Simulation summary

| Compound | Symmetry | Case | Theory | Remark | Result | measured |
|---|---|---|---|---|---|---|
| BaNi2As2 | C2/m, monoclinic | - | rSCAN | - | calculated electronic band gap 0.00 eV | band gap 0 eV (a metal, no gap) |
| YAgF4 | P4/mmm, tetragonal | - | TASK | - | median photon energy of the optical transitions 13.93 eV | - |
| La2PtNiN | P4/mmm, tetragonal | - | DFT-PBEsol | without LO-TO splitting | highest Γ-point phonon frequency 720 cm^-1 | - |
| Ba3In2O6 | I4/mmm | +1.5% shear strain between [110] and [001] | DFT-PBEsol | without LO-TO splitting | highest Γ-point phonon frequency 561 cm^-1 | - |
| B2 RuAl | Pm-3m | -0.5% biaxial strain in the (110) plane | r²SCAN-L | - | N(E) within ~0.2 eV of EF 0.805 states/eV per atom; ⟨vF⟩ 5.468 10⁵ m/s; E(ε) − E(0) 0.892 meV/atom; average in-plane normal stress (+ tensile, − compressive) -2.061 GPa | - |
| ZnCdGa4O8 | C2/m | +1.2% shear strain between [001] and [010] | B3LYP | - | calculated electronic band gap 3.05 eV | - |
| WTiRu2C4 | Pmm2 | - | MS2 | - | N(E) within ~0.2 eV of EF 0.255 states/eV per atom | - |
| Sr2PdPtSn6 | Amm2 | - | optB88-vdW | - | calculated electronic band gap 0.00 eV | - |
| ordered CdGe0.5Si0.5AsP | C2, monoclinic | - | r²SCAN+SOC | - | ΔHf -0.20 eV per atom | - |
| Y2NBi | P4/nmm, tetragonal | -1% equibiaxial strain in (110) | AM05 | - | N(E) within ~0.2 eV of EF 0.122 states/eV per atom; E(ε) − E(0) 2.776 meV/atom; average in-plane normal stress (+ tensile, − compressive) -1.960 GPa | - |
| Y3SiC | Pm-3m, cubic | - | DFT (LDA) | - | N(E) within ~0.2 eV of EF 0.392 states/eV per atom | - |
| BaCu2TiTe3Se | P1, triclinic | - | DFT-PBEsol | - | ΔHf -0.71 eV per atom | - |
| Ta5Fe | P4/mmm | -1.2% biaxial strain in the (100) plane | PET-OMat-S (machine-learned potential) | - | lowest ω_opt(Γ) (< 0 if imaginary) 53.63 cm^-1 | - |
| ZrGa2Ge | P4/mmm, tetragonal | - | DFT-PBEsol | doubtful | lowest ω_opt(Γ) (< 0 if imaginary) 39.16 cm^-1 | - |
| TaTi2Ru | P4/mmm, tetragonal | - | PET-OMat-S (machine-learned potential) | - | ΔHf -0.35 eV per atom | - |
| SrSnS3 | Pnma, orthorhombic | - | DFT-HSE06 | - | calculated electronic band gap 1.51 eV | - |
| BeZn3Se4 | Pm | - | DFT-HSE06 | - | calculated lowest direct band-gap energy E_dir 2.924 eV | - |
| MoRhPt2Al4 | P4mm, tetragonal | - | SOGGA11 | - | ΔHf -0.76 eV per atom | - |
| MgAu2GeS2Se2 | C2, monoclinic | - | DFT-r2SCAN | without LO-TO splitting | highest Γ-point phonon frequency 382 cm^-1 | - |
| Ca2RhPt3 | R-3m, rhombohedral | strained +2.25% in shear between [1-100] and [0001] | DFT-PBEsol | - | lowest ω_opt(Γ) (< 0 if imaginary) 78.66 cm^-1 | - |
| scheelite-type YVO4 | - | - | PBEsol+U | - | volume per atom 11.7 Å^3/atom | YVO4 (I41/amd): volume 13.28 Å³/atom (diffraction) |
| ZnGa2SeS3 | Cm | - | r²SCAN+D3(BJ)-ATM | doubtful: it includes the strain energy of another functional's geometry | ΔHf -0.90 eV per atom | - |
| AgAlCl4 | I-4, tetragonal | - | DFT-r2SCAN | without LO-TO splitting | highest Γ-point phonon frequency 484 cm^-1 | - |
| ordered CsSnBr2.5I0.5 | Amm2, orthorhombic | - | DFT-HSE06 | - | calculated electronic band gap 1.35 eV | CsSnBr2.5I0.5 (alloy, Pm-3m): band gap 1.71 eV (diffuse reflectance) |